Task: estimate the TPSS result for the (001) surface of B1 BaSe (slab thickness = 9.9 Å).
Answer: computed VBM–CBM gap 1.96 eV
Experiment gives bulk BaSe (Fm-3m) a band gap of 3.6 eV.

Task: estimate the PBEsol+D3(BJ)+SOC result for a two-dimensional crystal of CdI2-type SnSe2 (3-layer-thick film).
Answer: computed VBM–CBM gap 0.57 eV
In the lab, bulk SnSe2 (P-3m1) shows a band gap of 1.02 eV.